## AgCsBr₂Cl (I4/mmm, #139)
DFT (r2SCAN) results
theoretical largest gap near E_F: 2.429 eV
theoretical E_LUMO − E_HOMO: 0.000 eV

## Rh₅Ti₄Sc (P4/mmm, #123), (101) facet, 11.7 Å film
hybrid DFT (HSE06) results
theoretical energy band gap: 0.00 eV

## Hf2VC3 (I4/mmm), (110) surface, 4.5 Å film
HSE12s+SOC results
theoretical energy band gap: 0.00 eV

## Ga₂Rh₃Mn (P3̄m1, #164), neutral Ga vacancy (V_{Ga}), 36-atom cell
AM05 results
DOS within ~0.4 eV of E_F: 0.499 states/eV per atom
DOS spin polarization near E_F: 43.88 %
total spin magnetic moment of the cell: 25.03 μ_B
maximum site-projected spin moment: 3.607 μ_B

## PtK₂Te₂ (C2/m, #12), substitutional P on the Te site (P_{Te}), 1 in 14
r2SCAN+D3(BJ)-ATM results
remark: doubtful: it includes the strain energy of another functional's geometry
substitutional energy: 1.23 eV

## ReVMo₂S₈ (Cm, #8), substitutional N on the S site (N_{S}) (site 6 of 8), 1 in 16
r2SCAN+rVV10 results
DOS within ~0.4 eV of E_F: 0.286 states/eV per atom

## 4H-Ge (P63/mmc), Li substituting for Ge (site 2 of 2), 12.5% Li
r2SCAN+D3(BJ)-ATM results
theoretical E_LUMO − E_HOMO: 0.000 eV

## Al₂CuIr₂CrZr₂ (P4̄m2, #115), substitutional In on the Ir site (In_{Ir}) (site 2 of 2), 1 in 8
r2SCAN+rVV10 results
remark: doubtful: it includes the strain energy of another functional's geometry
substitutional energy: 3.25 eV

## W₃Ti₂C₂N₃ (P3m1, #156), substitutional F on the C site (F_{C}) (next to 6 W), 1 in 8
DFT (r2SCAN) results
DOS within ~0.4 eV of E_F: 0.374 states/eV per atom
DOS spin polarization near E_F: -6.27 %
total spin magnetic moment of the cell: 5.516 μ_B
maximum site-projected spin moment: 0.493 μ_B

## CuPt₅Mg₄ (P4/mmm, #123)
DFT (PBEsol) results
remark: doubtful
DOS within ~0.4 eV of E_F: 0.278 states/eV per atom

## GaAl₁₁Cu₆Ir₆ (P1, #1), close pair
SOGGA results
remark: doubtful: it includes the strain energy of another functional's geometry
pair interaction energy (negative = attractive): -0.180 eV

## Sn3As2S6 (P-3), (10-11) surface, 4.4 Å film
MACE-MPA-0 (machine-learned potential) results
E_surf: 0.13 J m⁻²

## Ag₄NaCl₅ (I4/mmm, #139), (100) facet, 3.9 Å film
DFT (PBEsol) results
electron affinity (EA): 4.02 eV

## Ru₆MnV₅ (Cmmm, #65)
DFT (PBEsol) results
remark: not the ground state
lowest Γ-point phonon frequency excluding acoustic modes (imaginary reported as negative): 59.52 cm-1

## Pd₃IrNb₄Si₄ (Pm, #6)
mBEEF results
DOS within ~0.4 eV of E_F: 0.492 states/eV per atom

## ZrHfAsP (P6̄m2, #187), substitutional Cl on the P site (Cl_{P}), 1 in 8
r2SCAN+SOC results
DOS within ~0.4 eV of E_F: 0.311 states/eV per atom

## Al₂In₃P₅ (C2, #5), (100) facet, 9.0 Å film
DFT (r2SCAN) results
theoretical smallest direct gap: 0.576 eV
experiment: Al2In3P5 (alloy, P63mc): band gap = 2.23 eV (nanostructure, 300 K, photoluminescence)

## BaSi₄O₉ (P6̄c2, #188), substitutional Rh on the Si site (Rh_{Si}) (4-fold site), 1 in 8
r2SCAN+D3(BJ)-ATM results
substitutional energy: 8.67 eV

## MnRhNiGa (F-43m), (110) surface, 6.2 Å film
DFT (r2SCAN) results
E_vac − E_F: 4.56 eV

## chalcopyrite InCuS₂ (I4̄2d, #122), substitutional Ta on the In site (Ta_{In}), 1 in 8
SOGGA11-X results
remark: doubtful
theoretical largest gap near E_F: 2.013 eV
experiment: undoped InCuS2 (chalcopyrite, I-42d): band gap = 1.5 eV

## ZnSnMg₂O₄ (Pmm2, #25), substitutional Al on the Zn site (Al_{Zn}), 1 in 4
rVV10 results
substitutional energy: -2.09 eV

## NiZn2Al6 (P-62m), (10-10) surface, 17.9 Å film
HSE12s results
remark: doubtful: it includes the strain energy of another functional's geometry
E_surf: 0.83 J m⁻²

## Mo₂W₂NbS₁₀ (Cm, #8)
HSEsol results
theoretical energy band gap: 0.00 eV

## CoCu₂Br₄ (I4̄2m, #121), (101) facet, 9.9 Å film
DFT (r2SCAN) results
E_surf: 0.13 J m⁻²

## TaHfSi₂C₄ (P3m1, #156)
PET-OMat-S (machine-learned potential) results
Voigt–Reuss–Hill shear modulus: 66.10 GPa
Hill-averaged Young's modulus: 176.5 GPa
second-order elastic constant C11: 311.8 GPa
second-order elastic constant C12: 100.6 GPa
second-order elastic constant C13: 106.5 GPa
second-order elastic constant C33: 360.2 GPa

## MnFe5Ni6 (C2/m), (100) surface, 6.1 Å film
PET-OMat-S (machine-learned potential) results
E_surf: 2.15 J m⁻²

## NiRhY₄ (C2/c, #15)
DFT (r2SCAN) results
cell volume per atom: 24.9 A^3/atom

## Ni₂Pt₂CoMn (P2/m, #10), (110) facet, 13.7 Å film
r2SCAN+rVV10 results
remark: doubtful: it includes the strain energy of another functional's geometry
E_surf: 2.41 J m⁻²

## In₄CuAg₂ (C2/m, #12), (110) facet, 12.2 Å film
DFT (r2SCAN) results
E_vac − E_F: 4.10 eV

## Mg5In (Cmmm), neutral In-on-Mg antisite (site 3 of 3), 36-atom cell, In-rich
DFT (PBEsol) results
formation energy E_f: -0.36 eV

## Co₂Mn₂SiGe (P6̄m2, #187), (112̄0) facet, 6.0 Å film
DFT (LDA) results
net magnetization: 1.03 Bohr magnetons per atom

## K₂TeI₃Br (Fmm2, #42)
hybrid DFT (HSE06) results
mean nearest-neighbor distance d_NN(Br): 2.775 Å